When InSc2N3 (P-3m1, No. 164) (at the lattice parameters of Sc2GaN3) is calculated with PBEsol, the lowest optical phonon at the zone centre (negative if imaginary) is 152.8 cm⁻¹, the mean electronic relative permittivity is 9.293 and the long-wavelength refractive index (mean over directions) is 3.049.
When TiCrCN (Pmmm, No. 47) (ε_biax = -1.2% in the (001) plane) is calculated with PBE, the longest distance from C to its first shell of neighbours is 2.099 Å and the strain normal to the (001) plane is 0.471 %.
We ran r²SCAN on V3HfO8 (Pmmm, No. 47) and found that its density of states within about 0.4 eV of the Fermi level is 0.442 states/eV per atom, its spin polarisation near the Fermi level is 99.92 % and its largest spin moment on one atom is 1.150 μB.
We ran PBE on TiWO4 (Cmmm, No. 65) (ε_biax = +2% in the (010) plane) and found that its density of states at the Fermi level is 0.693 states/eV per atom and its mean in-plane stress, positive in tension is 10.73 GPa.
We ran PBEsol on cubic AlBiO3 and found that its theoretical band gap is 1.52 eV.
We ran PET-OMat-S (machine-learned potential) on Bi4Se3 (R-3m, No. 166) and found that its volume is 31.6 Å³ per atom. Measurements on Bi4Se3 (R-3m) find a volume of 30.08 Å³/atom (diffraction).
When BiAuNH (R3m, No. 160) is calculated with rev-vdW-DF2, the density is 10.94 g/cm³, the mean distance to the nearest neighbour is 2.091 Å, the lattice constant a is 3.328 Å, the lattice constant c is 19.98 Å and the mean distance from the Au site to its 3 nearest neighbours is 1.932 Å.
When Ge3Si (P-4m2, No. 115) (ε = +2% along [001], all other strain components zero) is calculated with PBE, the lowest optical phonon at the zone centre (negative if imaginary) is 83.92 cm⁻¹.
When Sn3CdS3Te (Pmm2, No. 25) is calculated with r²SCAN (remark: doubtful: it includes the strain energy of another functional's geometry), the energy of formation is -0.37 eV per atom.
We ran PBE+D3(BJ) on rock-salt ZnO (Fm-3m, No. 225) (biaxially strained by +4.5% in the (001) plane, cell otherwise fixed) and found that its energy relative to the unstrained cell is 41.10 meV/atom and its mean in-plane stress, positive in tension is 13.01 GPa.
We ran PBEsol on Hg6SSe5 (P3m1, No. 156) and found that its density is 7.931 g/cm³, its mean distance to the nearest neighbour is 2.632 Å, its lattice constant a is 4.314 Å, its lattice constant c is 21.18 Å and its mean distance from the Hg site to its 4 nearest neighbours is 2.644 Å.
When Pt6PbSb (P4/mmm) (-1.5% uniaxial strain along [110]) is calculated with PBE, the lattice constant a is 4.099 Å, the lattice constant c is 8.219 Å, the density is 18.04 g/cm³, the mean distance to the nearest neighbour is 2.863 Å, the shortest distance from Pt to its first shell of neighbours is 2.861 Å and the longest distance from Pt to its first shell of neighbours is 2.944 Å.
We ran PET-OMat-S (machine-learned potential) on Ta5NbN6 (Cm) (+1% biaxial strain in the (010) plane) and found that its volume is 11.8 Å³ per atom.
We ran r²SCAN on Pd8Pb3Si (P-6m2) and found that its density of states within about 0.4 eV of the Fermi level is 0.450 states/eV per atom.
We ran MEAM (force field) on 21R-SiC (+3% uniaxial deformation along [1-100]) and found that its energy relative to the unstrained cell is 10.16 meV/atom and its uniaxial stress, positive in tension is 10.54 GPa.
We ran r²SCAN on Pb4AuPd (I422, No. 97) and found that its lattice constant a is 7.139 Å, its lattice constant c is 5.883 Å, its density is 12.54 g/cm³, its mean distance to the nearest neighbour is 3.017 Å, its shortest distance from Pd to its first shell of neighbours is 2.942 Å and its longest distance from Pd to its first shell of neighbours is 3.055 Å.